{"formula": "tetragonal ordered In0.75Ga0.25As", "sg": "P-4m2", "case": "keeping the In3GaP4 lattice", "xc": "GGA-PBEsol", "remark": "doubtful: the gap is so narrow that the bands may be inverted", "conduction-band effective mass [m_0]": 0.02, "experiment": "unstrained In0.75Ga0.25As (alloy, F-43m): electron mass = 0.039 m_e (30 nm, 4.2 K, far-infrared cyclotron resonance)"}
{"formula": "tetragonal ordered AlP0.5As0.5", "sg": "I-42d", "xc": "GGA-PBEsol", "remark": "doubtful", "conduction-band effective mass [m_0]": 0.31}
{"formula": "3C-silicon carbide", "case": "[110] axis strained uniaxially by +2.4%", "xc": "GGA-PBE", "remark": "doubtful: the result may have an error that comes from the set-up or the analysis", "conduction-band effective mass [m_0]": 0.30, "experiment": "unstrained SiC (3C, F-43m): electron mass = 0.32 m_e (conductivity)"}
{"formula": "trigonal CaZn2As2", "sg": "P-3m1", "xc": "GGA-PBEsol", "conduction-band effective mass [m_0]": 0.20}
{"formula": "tetragonal B3N2P", "sg": "I-4m2", "xc": "GGA-PBEsol", "conduction-band effective mass [m_0]": 0.41}
{"formula": "CuCl", "sg": "F-43m", "case": "on the lattice of CuBr", "xc": "r²SCAN", "conduction-band effective mass [m_0]": 0.27, "experiment": "unstrained CuCl (F-43m): electron mass = 0.5 m_e (quoted handbook value)"}
{"formula": "zinc blende gallium arsenide", "xc": "r²SCAN+rVV10", "conduction-band effective mass [m_0]": 0.05, "experiment": "electron mass = 0.068 m_e (Γ valley)"}
{"formula": "zinc blende Si0.5Ge0.5", "xc": "GGA-PBEsol", "conduction-band effective mass [m_0]": 0.26}
{"formula": "CaAl2C2", "sg": "P-3m1", "xc": "LAK", "conduction-band effective mass [m_0]": 0.41}
{"formula": "wurtzite cadmium selenide", "sg": "P6_3mc", "xc": "GLLB-SC", "conduction-band effective mass [m_0]": 0.10, "experiment": "electron mass = 0.13 m_e (wurtzite, 300 K)"}
{"formula": "wurtzite aluminum nitride", "sg": "P6_3mc", "case": "uniaxial strain ∥ [11-20]: +3%, transverse dimensions constant", "xc": "GGA-PBE", "conduction-band effective mass [m_0]": 0.28}
{"formula": "trigonal AlBNP", "sg": "P3m1", "case": "[11-20] axis strained uniaxially by +0.5%", "xc": "GGA-PBE", "conduction-band effective mass [m_0]": 0.27}
{"formula": "tetragonal ordered Cd0.75Zn0.25S", "sg": "P-4m2", "xc": "r²SCAN+D3(BJ)", "conduction-band effective mass [m_0]": 0.17}
{"formula": "ZnTe", "sg": "F-43m", "xc": "LAK", "conduction-band effective mass [m_0]": 0.11, "experiment": "electron mass = 0.12 m_e (weighted average over directions)"}
{"formula": "cubic rubidium telluride (Rb2Te)", "sg": "Fm-3m", "case": "keeping the Rb2Se lattice", "xc": "r²SCAN", "conduction-band effective mass [m_0]": 0.31}
{"formula": "hexagonal NaNbS2", "sg": "P6_3/mmc", "case": "[0001] axis strained uniaxially by -0.5%", "xc": "r²SCAN", "conduction-band effective mass [m_0]": 0.57}
{"formula": "monoclinic aluminum niobate (AlNbO4)", "sg": "C2/c", "xc": "GGA-PBE", "remark": "doubtful", "conduction-band effective mass [m_0]": 3.72}
{"formula": "antifluorite potassium telluride", "xc": "r²SCAN", "conduction-band effective mass [m_0]": 0.32}
{"formula": "tetragonal InGa2P3", "sg": "I-4m2", "xc": "LDA", "conduction-band effective mass [m_0]": 0.11}
{"formula": "trigonal CaMg2Sb2", "sg": "P-3m1", "case": "-1.5% (0001) biaxial strain, out-of-plane dimension fixed", "xc": "GGA-PBEsol", "conduction-band effective mass [m_0]": 0.30}
{"formula": "tetragonal Ga3P2Sb", "sg": "I-4m2", "xc": "PW91+SOC", "conduction-band effective mass [m_0]": 0.07}
{"formula": "zinc-blende BP", "sg": "F-43m", "case": "+2.25% shear strain between [110] and [001]", "xc": "PBE+D4", "remark": "doubtful", "conduction-band effective mass [m_0]": 0.32, "experiment": "unstrained BP (zincblende, F-43m): electron mass = 0.67 m_e (300 K)"}
{"formula": "monoclinic BaMg2BiAs", "sg": "C2/m", "xc": "optB88-vdW", "conduction-band effective mass [m_0]": 0.07}
{"formula": "zinc blende cadmium telluride", "case": "biaxially strained by +1.2% in the (001) plane", "xc": "GGA-PBEsol", "conduction-band effective mass [m_0]": 0.05, "experiment": "unstrained CdTe (F-43m): electron mass = 0.095 m_e"}
{"formula": "famatinite In0.25Ga0.75As", "xc": "r²SCAN", "conduction-band effective mass [m_0]": 0.04}
{"formula": "trigonal SrGaSiH", "sg": "P3m1", "xc": "PBE+D3(BJ)", "remark": "doubtful: the gap is so narrow that the bands may be inverted", "conduction-band effective mass [m_0]": 0.28}
{"formula": "trigonal ScAlAs2", "sg": "P3m1", "xc": "WC", "conduction-band effective mass [m_0]": 0.71}
{"formula": "hexagonal AgScO2", "sg": "P6_3/mmc", "xc": "r²SCAN", "conduction-band effective mass [m_0]": 0.59}
{"formula": "cubic Zr3TiNi4Sn4", "sg": "P-43m", "xc": "GGA-PBEsol", "conduction-band effective mass [m_0]": 0.56}
{"formula": "ScGaN2", "sg": "R3m", "case": "on the lattice of ScInN2", "xc": "GGA-PBEsol", "conduction-band effective mass [m_0]": 0.17}
{"formula": "trigonal AlBPSb", "sg": "P3m1", "case": "pressure: 12 GPa", "xc": "GGA-PBEsol", "conduction-band effective mass [m_0]": 0.34}
{"formula": "stishovite (SiO2)", "sg": "P42/mnm", "case": "at 4 GPa", "xc": "GGA-PBEsol", "conduction-band effective mass [m_0]": 0.45, "experiment": "SiO2 (amorphous): electron mass = 0.5 m_e (film, tunnelling effective mass, thermally grown thin oxide, Fowler-Nordheim tunnelling)"}